DFT results

Ga3AlN4 (P3m1, no. 156); revPBE; cell volume per atom: 12 Å³/atom
TiTaRuCu (F-43m, no. 216), at 2 GPa; optB86b-vdW; cell volume per atom: 15 Å³/atom
BaSeO (Cc, no. 9); MACE-MPA-0 (machine-learned potential) (remark: doubtful: it relaxed to a cell whose proportions differ from the given one's by over 8%); cell volume per atom: 26 Å³/atom
Ag3AsSe3 (R3c, no. 161), -2% biaxial strain in the (0001) plane; PET-MAD-S 1.6 (machine-learned potential); cell volume per atom: 24 Å³/atom [lab value: unstrained Ag3AsSe3 (R3c): volume = 23.06 Å³/atom (diffraction)]
CdMg2Bi2 (P-3m1); SevenNet-l3i5 (machine-learned potential); cell volume per atom: 30 Å³/atom
InS (P-6m2, no. 187); PBE+D3(BJ); cell volume per atom: 26 Å³/atom [lab value: InS (Pnnm): volume = 23.29 Å³/atom (diffraction)]
VCo2NiSi2 (Pmc2_1, no. 26); SevenNet-0 (machine-learned potential); cell volume per atom: 12 Å³/atom
CdGePAs (R3m); GGA-PBEsol; cell volume per atom: 24 Å³/atom
Mg5STe4 (I4/mmm, no. 139); PET-MAD-S 1.6 (machine-learned potential); cell volume per atom: 25 Å³/atom
Hf2TiN3 (I4/mmm); GGA-PBEsol; cell volume per atom: 11 Å³/atom
Ta2Si (Fm-3m, no. 225); DFT-LDA; cell volume per atom: 18 Å³/atom
wurtzite InAs; GGA-PBEsol; cell volume per atom: 28 Å³/atom [lab value: InAs (F-43m): volume = 27.79 Å³/atom (diffraction)]
K3TaNb2O9 (Cm, no. 8); SevenNet-0 (machine-learned potential); cell volume per atom: 13 Å³/atom
hcp Ag, started as hcp; SCC-DFTB (tight binding); cell volume per atom: 19 Å³/atom [lab value: volume = 17.81 Å³/atom (diffraction)]
simple cubic Ge (Pm-3m); TPSS; cell volume per atom: 18 Å³/atom [lab value: Ge (Fd-3m): volume = 22.64 Å³/atom (298 K, diffraction)]
Sc2GaAlO6 (Cm, no. 8), -1.5% uniaxial strain along [100]; GGA-PBEsol; cell volume per atom: 11 Å³/atom